Simulation summary

Task: estimate the DFT (PBE) result for the (112̄0) surface of TiAlO₃ (space group R3̄, #148) (7.4 Å film) (remark: doubtful).
Answer: density of states N(E) averaged over approximately E_F ± 0.2 eV 0.158 states/eV per atom and spin polarisation near the Fermi level -67.72 %

Q: What does MACE-MPA-0 (machine-learned potential) give for Cd₃Al₂SnO₈ (space group Cm, #8)?
A: The cell volume per atom is 13 Å^3/atom.

When VO2 (P21/c) is measured, the work function is 4.81 eV.
Q: What does DFT (PBEsol) give for the (100) surface of rutile VO2 (space group P42/mnm) (6.9 Å film) (remark: doubtful)?
A: The electron work function is 5.6 eV.

Q: What does WC give for a sheet of As2S3 (remark: doubtful: it includes the strain energy of another functional's geometry)?
A: The E_f is -0.1 eV/atom.

Task: estimate the DFT-LDA result for the (010) surface of TiMoAl₆ (space group C2/m, #12) (3.8 Å film) (remark: doubtful: it includes the strain energy of another functional's geometry).
Answer: surface energy γ 2.1 J m⁻²

Task: estimate the HSE06@PBE result for the (100) surface of Pb₂SSe (space group P4/nmm, #129) (4.3 Å film).
Answer: electron affinity (EA) 3.0 eV

Q: What does DFT (PBEsol) give for the (11-20) surface of wurtzite BeTe (space group P63mc) (8.0 Å film)?
A: The electron affinity (EA) is 3.2 eV.

Q: What does DFT (PBEsol) give for Sr2ZrSnO6 (space group P4/mmm)?
A: The cell volume per atom is 14 Å^3/atom.

Task: estimate the r2SCAN+rVV10 result for SnSiO₄ (space group Immm, #71).
Answer: cell volume per atom 10 Å^3/atom

Q: What does DFT (PBEsol) give for CdZn₂Te₃ (space group P3m1, #156)?
A: The calculated band-gap energy is 0.6 eV.

Q: What does PBE0@PBE give for Ga₂Al₃As₅ (space group Imm2, #44)?
A: The calculated direct gap E_g,dir is 2.378 eV.

Q: What does PET-OMat-S (machine-learned potential) give for the (112̄0) surface of LuF₃ (space group P3̄m1, #164) (5.8 Å film)?
A: The surface energy γ is 0.5 J m⁻².

Measurements on undoped SrSi6N8 (Imm2) find a band gap of 3.6 eV (powder, diffuse reflectance edge).
Q: What does DFT (PBEsol) give for a substitutional C impurity at the N site (site 3 of 3) in SrSi₆N₈ (space group Imm2, #44) (1 in 16)?
A: The calculated widest band gap in the vicinity of the Fermi level is 2.319 eV and the calculated energy gap between occupied and unoccupied states is 0.000 eV.

Q: What does DFT (PBEsol) give for the (110) surface of VNbO4 (space group I41md) (4.7 Å film)?
A: The surface energy γ is 1.1 J m⁻².

Q: What does DFT (PBE) give for the (010) surface of MgCd₃O₄ (space group Cm, #8) (7.1 Å film)?
A: The surface energy γ is 0.8 J m⁻².

As measured, CdSe (P63mc) has an electron affinity of 4.95 eV (approximate value).
Q: What does DFT (PBEsol) give for the (110) surface of zinc-blende CdSe (space group F-43m) (8.6 Å film)?
A: The electron affinity (EA) is 4.3 eV.

Task: estimate the RPBE result for Sc₂Ti₂O₇ (space group C2/m, #12) (remark: doubtful: it includes the strain energy of another functional's geometry).
Answer: E_f -3.1 eV/atom

Task: estimate the DFT-LDA result for TaWMoAs2P (space group Cm).
Answer: density of states N(E) averaged over approximately E_F ± 0.4 eV 0.445 states/eV per atom and mixing enthalpy with respect to Amm2 TaWMoP₃ and Amm2 TaWMoAs₃ 18.17 meV per atom

Q: What does DFT (PBEsol) give for a two-dimensional crystal of SbPO₄?
A: The average electron effective mass is 1.86 mₑ.

Task: estimate the mBJ result for LuIn₃Al₄O₁₂ (space group R3, #146).
Answer: calculated band-gap energy 4.5 eV

Q: What does PBE+D3(BJ) give for a two-dimensional crystal of MgCdI₄ (space group C2/m, #12) (4 layers)?
A: The ionization energy is 6.2 eV.

Task: estimate the SevenNet-l3i5 (machine-learned potential) result for CoAgCu₃ (space group Imm2, #44).
Answer: cell volume per atom 13 Å^3/atom

Q: What does WC give for spinel CdAl₂S₄ (space group Fd3̄m, #227) (remark: doubtful: it includes the strain energy of another functional's geometry)?
A: The E_f is -1.0 eV/atom.

Task: estimate the DFT (PBE) result for a (100) film of Zr2Zn (about 8 Å thick, with Cd for the outermost Zn).
Answer: density of states N(E) averaged over approximately E_F ± 0.2 eV 1.127 states/eV per atom

Q: What does WC give for the (110) surface of TiTaSi4 (space group F222) (8.3 Å film)?
A: The electron work function is 4.0 eV.

Q: What does rev-vdW-DF2 give for a substitutional Ge impurity at the Bi site (3-fold site) in α-Bi₂SeO₅ (1 in 8)?
A: The cell length a is 11.39 Å, the cell length b is 16.26 Å, the length of lattice vector c is 5.500 Å, the average distance from the dopant site to its 3 nearest neighbors is 1.838 Å and the relative change in mean atomic volume is -0.938 %.

Task: estimate the DFT (PBE) result for the (100) surface of TaNbSe₈ (space group P422, #89) (11.8 Å film).
Answer: electron work function 5.3 eV

As measured, GeTe (R3m) has an electron affinity of 4.2 eV (2e+20 carriers per cm³, from Al-Al2O3-GeTe junction, tunnelling).
Q: What does DFT (PBEsol) give for the (112̄0) surface of α-GeTe (12.5 Å film)?
A: The electron affinity (EA) is 4.1 eV.

Task: estimate the PBE+D3(BJ) result for a sheet of BiSbTe3 (space group R3m) (3 layers).
Answer: cleavage energy E_cl 0.5 J m⁻²

As measured, bulk SiO2 (phase not stated) has a band gap of 9.0 eV (300 K).
Task: estimate the HSEsol result for the (001) surface of α-cristobalite SiO₂ (space group P4₁2₁2, #92) (8.9 Å film).
Answer: calculated band-gap energy 5.3 eV

Task: estimate the DFT-LDA result for the (100) surface of Tl₂PbSnTe₄ (space group C2/m, #12) (7.4 Å film).
Answer: calculated band-gap energy 0.0 eV

Task: estimate the DFT (r2SCAN) result for a neutral Ti vacancy (next to 3 C and 3 N) in Ti₃CN₂ (space group P3̄m1, #164) (24-atom cell).
Answer: density of states N(E) averaged over approximately E_F ± 0.4 eV 0.236 states/eV per atom